Simulation summary

[PBE] WC-type niobium mononitride, (11-20)-oriented surface, 8.9 Å slab: γ_surf = 2.86 J m-2
[RPBE] In2GeSiO7 [Cm, No. 8], neutral missing oxygen atom (site 2 of 5), 33-atom simulation cell, with respect to the elemental phases (remark: doubtful: it includes the strain energy of another functional's geometry): energy of formation = 2.44 eV
[PBEsol] GaAlPSb [R3m, No. 160], (11-20)-oriented surface, 8.2 Å slab: computed minimum direct band gap = 1.103 eV
[PBE+D3(BJ)] WMoS2Se2 [Pm, No. 6] (remark: doubtful): conduction-band effective mass = 0.57 m_e
[PBEsol] mercury zinc sulfide HgZnS2 [P3m1, No. 156], aluminum-on-zinc substitution, 1/9 substitution: lattice parameter along the a axis = 3.954 Å, lattice parameter c = 6.633 Å, average distance from the impurity site to the 4 nearest atoms = 2.312 Å, relative variation of the volume per atom = 1.190 %
[PBEsol+U] chromium tin oxide CrSnO4 [Cmmm, No. 65]: maximum site-projected spin moment = 2.342 μ_B
[B3LYP+D4] 2H-copper(I) gallium oxide, (10-10)-oriented surface, 5.1 Å slab: electron affinity = 3.29 eV
[PBEsol] gallium aluminum phosphide GaAl2P3 [C222, No. 21]: lattice parameter along the a axis = 5.465 Å, b-axis lattice constant = 16.36 Å, lattice parameter c = 5.464 Å
[PBEsol] HfZr2TiS6O2 [C2, No. 5]: formation energy from the elements = -1.70 eV/atom
[SevenNet-l3i5 (machine-learned potential)] iridium platinum silicide IrPtSi2 [P21/m, No. 11] (remark: without LO-TO splitting): highest optical phonon frequency at Γ = 399 1/cm
[LDA] hafnium zirconium carbide HfZrC2 [P4/mmm, No. 123]: lattice parameter along the a axis = 3.259 Å, lattice parameter c = 4.608 Å, volumetric mass density = 9.964 g/cm³, mean nearest-neighbour (NN) spacing = 2.304 Å, min. internuclear distance = 2.304 Å
[PBE+D3(BJ)] niobium tungsten selenide NbW3Se8 [Pmm2, No. 25], molybdenum-on-tungsten substitution (site 3 of 3), 1/6 substitution: substitutional energy = -0.38 eV
[PBE+D3(BJ)] CdI2-type platinum(IV) oxide, nanosheet, 1-layer: computed VBM–CBM gap = 1.70 eV; vs experiment: PtO2 (P-3m1): band gap = 1.8 eV (nanostructure, quoted from Jin et al.)
[GLLB-SC] cadmium mercury beryllium sulfide CdHgBe2S4 [P3m1, No. 156]: computed VBM–CBM gap = 1.88 eV
[PBE] indium gallium aluminum arsenide InGaAlAs3 [Imm2, No. 44], (010)-oriented surface, 4.1 Å slab (remark: doubtful: it includes the strain energy of another functional's geometry): γ_surf = 0.45 J m-2
[MACE-MPA-0 (machine-learned potential)] tungsten molybdenum nitride WMoN2 [Imm2, No. 44], (100)-oriented surface, 4.3 Å slab: γ_surf = 2.09 J m-2